First-principles data

palmierite-type Ba3Nb2O8 | DFT (r2SCAN) | shear elastic modulus: 28 GPa | E-modulus: 73 GPa
Ra2CrWO6 (No. 139) | r2SCAN+U+rVV10 | volumetric mass density: 9.21 g cm⁻³
spinel Lu2MgSe4, gap: HSE06, wavelength: 589, thickness: 500 | r2SCAN+rVV10 with independent particles and HSE06's gap, at 589 nm | real part of the refractive index at 589 nm (provided the direct gap exceeds the photon energy): 2.56 | optical birefringence at λ = 589 nm (provided ħω is below the direct bandgap): 0.000
NbMoB (Cmcm) | DFT (r2SCAN) | V/N: 12.9 A^3/atom
Tm2NiGe6 (No. 38) | DFT (r2SCAN) (remark: 4f moments left out) | magnetic moment per atom: 0.00 Bohr magnetons per atom
Mg2CrI6 (No. 12) | r2SCAN+rVV10 | heat of formation: -1.01 eV atom⁻¹
BI3 (triiodoborane) (No. 176) | r2SCAN+rVV10 | heat of formation: -0.07 eV atom⁻¹ [measured: formation enthalpy -11.3 kcal/mol (hydrolysis solution calorimetry)]
Ca2NiWO6 (No. 146) | r2SCAN+U | V/N: 11.6 A^3/atom [measured: Ca2NiWO6 (P21/c): volume 11.50 Å³/atom (diffraction)]
LaAu3Si (I4mm) | DFT (r2SCAN) | V/N: 21.0 A^3/atom
Fe2Ni3Pd3 (No. 166) | DFT (r2SCAN) | volumetric mass density: 9.85 g cm⁻³ | cohesive energy (E_coh): 4.52 eV atom⁻¹ | electronic DOS g(EF): 0.624 per eV per atom
LiMn2CuAs2 (No. 129) | DFT (r2SCAN) | degree of spin polarisation of a current flowing in the best direction: 0.0 % | largest altermagnetic band splitting: 0.00 eV | average altermagnetic spin splitting: 0.000 eV | E(lowest non-altermagnetic order) − E(lowest altermagnetic order): -2.1 meV per magnetic atom
K2HgSnS4 (No. 121) | HSEsol | V/N: 25.0 A^3/atom
VNiB (No. 63) | DFT (r2SCAN) | magnetic moment per atom: 0.00 Bohr magnetons per atom
Ca2SbCl (No. 141) | r2SCAN+rVV10 | volumetric mass density: 3.38 g cm⁻³ | energy above the convex hull of competing phases: 73 meV per atom | cohesive energy (E_coh): 3.93 eV atom⁻¹
CaLaCu (No. 11) | DFT (r2SCAN) | volumetric mass density: 4.24 g cm⁻³ | energy above the convex hull of competing phases: 58 meV per atom | cohesive energy (E_coh): 3.35 eV atom⁻¹ | electronic DOS g(EF): 0.79 per eV per atom
CePd6Sb (No. 225) | DFT (r2SCAN) | V/N: 16.9 A^3/atom
ThFe4P2 (P42/mnm) | DFT (r2SCAN) | V/N: 14.5 A^3/atom
double perovskite Ba2ScNbO6, compare: mixture | PBEsol against the same mixture | formation energy with respect to competing phases (PBEsol): -83 meV per atom
TlNiMn2O6 (No. 71) | DFT (r2SCAN) | V/N: 10.2 A^3/atom
FeMoCl6 (P-62m) | r2SCAN+U+rVV10 | volumetric mass density: 3.05 g cm⁻³ | energy above the convex hull of competing phases: 51 meV per atom
RuBe (No. 221) | DFT-PBE | magnetic moment per atom: 0.00 Bohr magnetons per atom
K2BeS2 (P21/c) | DFT (r2SCAN) | heat of formation: -1.32 eV atom⁻¹
VReBr6 (No. 146) | a test of r2SCAN+U+rVV10's magnetic order (no splitting calculated) | mean AM spin splitting at the HSE06 level: 0.000 eV
Hf2HgSe (No. 187) | DFT (r2SCAN) | shear elastic modulus: 17 GPa | E-modulus: 48 GPa
AsCl9 (No. 2) | r2SCAN+D4 | heat of formation: -0.43 eV atom⁻¹
Ni2SnF6 (No. 162) | r2SCAN+rVV10 | site magnetic moment (max.): 1.71 μ_B | spontaneous magnetization: 0.00 T | energy gain of the FM state over the most stable alternative spin configuration: -1 meV per magnetic atom
Tl2AgVS4 (C2/c) | r2SCAN+rVV10 | V/N: 25.1 A^3/atom
PtSnTe (No. 198) | DFT (r2SCAN) | heat of formation: -0.55 eV atom⁻¹
Ag4PbSnTe4 (P4mm) | HSEsol | heat of formation: -0.20 eV atom⁻¹
ZrMn2Ge2 (No. 139) | DFT (r2SCAN) | site magnetic moment (max.): 2.64 μ_B | spontaneous magnetization: 0.73 T | absolute value of the spin polarization at EF: 4 % | energy gain of the FM state over the most stable alternative spin configuration: 4 meV per magnetic atom
Na3AuO (No. 221) | DFT (r2SCAN) | volumetric mass density: 5.01 g cm⁻³ | energy above the convex hull of competing phases: 31 meV per atom | cohesive energy (E_coh): 2.82 eV atom⁻¹
VMo2Si6 (No. 21) | DFT (r2SCAN) | magnetic moment per atom: 0.00 Bohr magnetons per atom